According to r²SCAN, Na2ScSbSe2S2 (space group P2/m) has a volume of 22.9 Å³ per atom.
According to MACE-MPA-0 (machine-learned potential), V2PdPtGe2 (space group Pmc21) (remark: not the ground state) has a volume of 14.9 Å³ per atom.
According to HSE06, BaLiBi (space group P63/mmc) (remark: doubtful) has a conduction-band effective mass of 0.34 m_e.
According to GGA-PBEsol, GdY3Cu2O8 (space group Amm2) (-2% [010] uniaxial strain) has a magnetization M of 0.50 μB per atom.
According to PBEsol+DMFT, NaTiHfTe4 (space group Cm) (same cell size and shape as NaCrHfTe4) has a calculated E_g of 0.00 eV.
According to mTASK, Y2Si2O7 (space group Fd-3m) (+1% uniaxial strain along [110], other dimensions held) (remark: doubtful) has a conduction-band effective mass of 1.45 m_e.
According to LDA+U, CaGa2SSe3 (space group P1) has a calculated smallest valence-to-conduction band gap at the same k-point of 2.293 eV.
According to r²SCAN, In3Al4As4Bi3 (space group R3m) has a volume of 29.1 Å³ per atom.
According to SCAN, Ta2NbC3 (space group Cmmm) has a N(E) within ~0.4 eV of E_F of 0.302 states/eV per atom.
According to PET-OMat-S (machine-learned potential), PbGe7 (space group P-4m2) (remark: without LO-TO splitting) has a top zone-centre optical mode of 262 cm^-1.
At the RPA@PBEsol level, CrRuFe2 (space group P4/mmm) (remark: doubtful: it includes the strain energy of another functional's geometry) shows a formation energy from the elements of 0.11 eV per atom.
At the HSE06 level, ordered Cd0.5Zn0.5Se0.875Te0.125 (space group Pmm2) (strained +4.5% in shear between [001] and [100]) shows an average nearest-neighbor distance of 2.530 Å, a minimum first-shell distance around Te of 2.599 Å and a first-shell Te bond distance (max.) of 2.782 Å.
According to HSE06, LuTaN2O (space group P4mm) (P = 10 GPa) has a volume of 12.6 Å³ per atom.
At the rVV10 level, C25H23NS (space group C2) shows a ρ_calc of 1.327 g cm⁻³, an average nearest-neighbor distance of 1.154 Å, a unit-cell parameter a of 17.93 Å, a unit cell dimension b of 6.958 Å, a c-axis lattice parameter of 17.23 Å and an interaxial angle β in the conventional cell of 120.6 °.
According to HSE06, Ba4NiAu (space group C2/m) has a frequency of the lowest Γ-point optical mode (negative values denote imaginary frequencies) of 36.70 cm^-1.
At the r²SCAN level, Sr2OPo (space group P4/nmm) shows a unit-cell parameter a of 4.843 Å, a c-axis lattice parameter of 9.663 Å, a ρ_calc of 5.864 g cm⁻³ and an average nearest-neighbor distance of 2.680 Å.
At the r²SCAN level, CoRhAl (space group P3m1) shows a N(E) within ~0.2 eV of E_F of 0.723 states/eV per atom, a spin polarisation near the Fermi level of -27.80 % and a largest local magnetic moment (spin contribution) of 2.191 Bohr magnetons.
According to evGW0@r2SCAN, Al2TeSe (space group P-6m2) has a calculated smallest valence-to-conduction band gap at the same k-point of 2.714 eV.
According to r2SCAN+D3(BJ), demicheleite-(Br) (BiSBr) has a conduction-band effective mass of 0.43 m_e.
According to r²SCAN, RbKSrCr2O8 (space group R3m) (+4.5% (0001) biaxial strain) has a volume of 16.4 Å³ per atom.
According to GGA-PBEsol, ordered AlP0.4As0.4Sb0.2 (space group C2) (same cell size and shape as Ga5P2As2Sb) has a θ_D from elastic constants of 395.9 K.
At the r²SCAN level, ZrTiN2 (space group C2) shows a unit-cell parameter a of 10.85 Å, a unit cell dimension b of 6.278 Å, a c-axis lattice parameter of 5.410 Å, a ρ_calc of 6.387 g cm⁻³, an average nearest-neighbor distance of 2.158 Å and an interaxial angle β in the conventional cell of 109.4 °.
According to MACE-MPA-0 (machine-learned potential), Ti2SiCrC4 (space group P3m1) (same cell size and shape as Ti2SiMoC4) has an isotropic shear modulus μ (Hill approximation) of 54.31 GPa, a Young's modulus (Voigt–Reuss–Hill average) of 139.4 GPa, a second-order elastic constant C11 of 208.9 GPa, a second-order elastic constant C12 of 85.43 GPa, a second-order elastic constant C13 of 61.78 GPa and a second-order elastic constant C33 of 148.2 GPa.
According to r²SCAN, FeMnPt3Ni (space group P4mm) (P = 2 GPa) (remark: not the ground state) has a unit-cell parameter a of 2.768 Å, a c-axis lattice parameter of 10.86 Å, a ρ_calc of 15.06 g cm⁻³ and an average nearest-neighbor distance of 2.649 Å.
At the HSE06 level, Cu3CS4 (space group I-42m) (-1% [001] uniaxial strain) shows an E_strained − E_unstrained of 0.284 meV per atom and a uniaxial stress σ (positive in tension) of -0.690 GPa.
At the HSE06 level, NaGeP (space group P63mc) shows a calculated E_g of 1.10 eV.
At the LDA level, Ge2SbTe2Se (space group Pm) shows a N(E) within ~0.4 eV of E_F of 0.246 states/eV per atom.
According to mBEEF, CoCuInSb (space group P2/m) (+0.8% uniaxial strain along [010]) has a calculated E_g of 0.00 eV.
At the MACE-MPA-0 (machine-learned potential) level, hexagonal FeGe (-3% [0001] uniaxial strain) shows a volume of 13.9 Å³ per atom. As measured, unstrained FeGe (P213) has a volume of 12.89 Å³/atom (diffraction).
At the r²SCAN level, rocksalt SnTe shows an energy at which optical absorption first reaches 10 per micrometre of 0.731 eV, a R at 589 nm of 72.34 %, a real refractive index (589 nm) of 2.937, an imaginary refractive index (589 nm) of 5.194, a real refractive index (193 nm) of 1.577 and an imaginary refractive index (193 nm) of 1.671. In the lab, it shows a refractive index of 6.5 (at 1000 nm, 298 K).
At the r²SCAN level, hexagonal GaP (P = 4 GPa) shows a hole eff. mass (directional harmonic avg.) of 0.299 m_e. Experimentally, GaP (cubic, F-43m) at ambient pressure has a hole mass of 0.6 m_e.
At the r2SCAN+D3(BJ) level, ordered Hf0.5Zr0.5TiCN (space group C2/m) shows a calculated E_g of 0.00 eV.